At the DFT (r2SCAN) level, rhombohedral AlAsGaP (R3m, rhombohedral) shows a calculated band gap of 1.63 eV.

According to r²SCAN0, trigonal Cs2HfF6 (cesium hexafluorohafnate) (P-3m1, trigonal) has a calculated band gap of 10.88 eV.

At the PBE0 level, ScGaO3 (P63cm) shows a calculated band gap of 5.71 eV.

According to evGW0, hexagonal BaOTeZn (P6_3mc, hexagonal) has a calculated band gap of 3.59 eV.

According to DFT (r2SCAN), tetragonal Cu2MgS4Si (I-42m, tetragonal) has a calculated band gap of 2.12 eV. In the lab, Cu2MgS4Si (Pmn21) shows a band gap of 3.2 eV (powder, UV/Vis/NIR diffuse reflectance).

According to hybrid DFT (HSE06), monoclinic O5RaTi2 (C2, monoclinic) has a calculated band gap of 3.75 eV.

At the r²SCAN+rVV10 level, tetragonal Ba4SbSn (I4mm, tetragonal) shows a calculated band gap of 0.00 eV.

At the hybrid DFT (HSE06) level, orthorhombic MnO4V (Cmcm, orthorhombic) shows a calculated band gap of 2.82 eV.

According to hybrid DFT (HSE06), orthorhombic Cs2HfTe3 (Cmcm, orthorhombic) has a calculated band gap of 1.67 eV.

According to hybrid DFT (HSE06), tetragonal GePb3S4 (I4/mmm, tetragonal) has a calculated band gap of 0.50 eV.

According to hybrid DFT (HSE06), tetragonal AsMg3N (I4/mcm, tetragonal) has a calculated band gap of 2.24 eV.

According to DFT (r2SCAN), orthorhombic C2Hf4In (Cmcm, orthorhombic) has a calculated band gap of 0.00 eV.

According to DFT (r2SCAN), monoclinic BiKO2 (C2/c, monoclinic) has a calculated band gap of 2.15 eV.

According to hybrid DFT (HSE06), monoclinic O8Pb2Ti3 (C2/m, monoclinic) has a calculated band gap of 3.15 eV.

According to hybrid DFT (HSE06), TaRuSb (F-43m) has a calculated band gap of 1.30 eV.

According to hybrid DFT (HSE06), ZnO (zinc(II) oxide) has a calculated band gap of 2.53 eV. In experiments on ZnO (P63mc), the band gap is 3.2 eV (300 K).

According to hybrid DFT (HSE06), monoclinic Tl2Se3 (thallium(III) selenide) (C2/c, monoclinic) has a calculated band gap of 1.10 eV.

At the r²SCAN+rVV10 level, ScGeTe3 (P21/m) shows a calculated band gap of 0.00 eV.

According to DFT (r2SCAN), tetragonal Ba2O5Ti2 (P4/mmm, tetragonal) has a calculated band gap of 0.00 eV.

According to DD-r²SCANH with spin-orbit coupling, trigonal MgO5Zn4 (P3m1, trigonal) has a calculated band gap of 3.75 eV. Measurements on Zn0.8Mg0.2O (alloy, wurtzite, P63mc) find an optical gap of 3.75 eV (film, 300 K, nominal composition, Mg fraction 0.1725 by EDX, Tauc plot of absorption).

According to hybrid DFT (HSE06), trigonal Li2SrSiO4 (lithium strontium orthosilicate) (P3_121, trigonal) has a calculated band gap of 6.47 eV.

According to G0W0 with spin-orbit coupling, cubic pyrochlore bismuth pyrotitanate has a calculated band gap of 3.59 eV. Measurements on it find a band gap of 3.0 eV.

At the DFT (r2SCAN) level, monoclinic MgMn6O12 (Cc, monoclinic) shows a calculated band gap of 1.26 eV.

At the DD-RSH-CAM with spin-orbit coupling level, monoclinic Ca2Ge3O8 (C2/m, monoclinic) shows a calculated band gap of 6.86 eV.

At the hybrid DFT (HSE06) level, alpha-yttrium pyrosilicate shows a calculated band gap of 6.54 eV.

At the an optimally tuned hybrid with spin-orbit coupling level, monoclinic Ga2Ge2O7 (P2_1/c, monoclinic) shows a calculated band gap of 5.73 eV.

According to DFT (r2SCAN), cubic Laves phase Co2Sc has a calculated band gap of 0.00 eV. Measurements on it find a band gap of 0 eV (MgCu2 type, a metal, no gap).

According to G0W0 with spin-orbit coupling, LuAP perovskite has a calculated band gap of 8.70 eV.

At the DFT (r2SCAN) level, InTe2 (Cmcm) shows a calculated band gap of 0.00 eV.

According to DFT (r2SCAN), orthorhombic Co3Fe8HoTi (Imm2, orthorhombic) (remark: 4f levels left out) has a calculated band gap of 0.00 eV.

According to r²SCAN+rVV10, CsCl-type LiMg has a calculated band gap of 0.00 eV.

At the HSE06 with spin-orbit coupling level, orthorhombic CaSiO3 (calcium metasilicate) (Pbca, orthorhombic) shows a calculated band gap of 6.56 eV.